Computed values

MoS2Cl3 (space group P21/c); r2SCAN+U+rVV10; E_f: -0.7 eV per atom
V2CAs MAX phase; PBE0; E_f: -0.6 eV per atom
Ba2As (space group Fm-3m); r2SCAN+rVV10; E_f: -1.1 eV per atom
PtRu5V6 (space group Immm); r²SCAN; E_f: -0.3 eV per atom
L12 Pt3Cr; PBE0; E_f: -0.3 eV per atom
Ba3PS (space group P21/m); r2SCAN+rVV10; E_f: -1.5 eV per atom
AlCeH6 (space group R-3); r²SCAN; E_f: -0.4 eV per atom
BiEuRa2O6 (space group C2/m); r²SCAN; E_f: -2.4 eV per atom
Ag3La2 (space group Cmcm); r²SCAN; E_f: -0.3 eV per atom
Ca2LaPd (space group Cmcm); r²SCAN; E_f: -0.4 eV per atom
BiSm3O3 (space group C2/m); r²SCAN; E_f: -3.0 eV per atom
calcite-type VBO3 (space group R-3c); r2SCAN0; E_f: -2.9 eV per atom
sodium electro-sodalite (Al3Na4Si3O12); r²SCAN; E_f: -2.8 eV per atom
CaAs (space group P63/mmc); r2SCAN+rVV10; E_f: -1.3 eV per atom
312 MAX phase Ti3GeC2; r2SCAN0; E_f: -1.0 eV per atom
cubic boron antimonide; MS2; E_f: 0.3 eV per atom
BiMnO3 (space group C2/c); HSEsol; E_f: -1.6 eV per atom
V5Si3 (space group I4/mcm); PBE0; E_f: -0.7 eV per atom [experiment: formation enthalpy -110.5 kcal/mol, or -0.599 eV/atom (298 K)]
Ca5Si2Bi (space group I4/mcm); r²SCAN; E_f: -0.8 eV per atom
La4ZnN2 (space group Cmcm); r²SCAN; E_f: -0.9 eV per atom
HgLi2NaF8 (space group P2/m); r²SCAN; E_f: -2.0 eV per atom
delafossite cuprous ferrite; HSE; E_f: -1.3 eV per atom [experiment: formation enthalpy -512.9 kJ/mol (298 K, Kubaschewski's thermochemical tables)]
α-NaVO3 (space group C2/c); r2SCAN0; E_f: -2.5 eV per atom [experiment: formation enthalpy -1145.8 kJ/mol (298 K)]
normal spinel zinc ferrite; r2SCANh; E_f: -1.8 eV per atom [experiment: formation enthalpy -1171.6 kJ/mol, or -1.7347 eV/atom (298 K)]